{"formula": "TaV2Co5", "sg": "I4/mmm", "xc": "MACE-MPA-0 (machine-learned potential)", "volume per atom [Å³/atom]": 12}
{"formula": "AgTl3Te2", "sg": "P2_1/c", "experiment": "volume 30.15 Å³/atom (diffraction)", "xc": "PBEsol", "volume per atom [Å³/atom]": 30}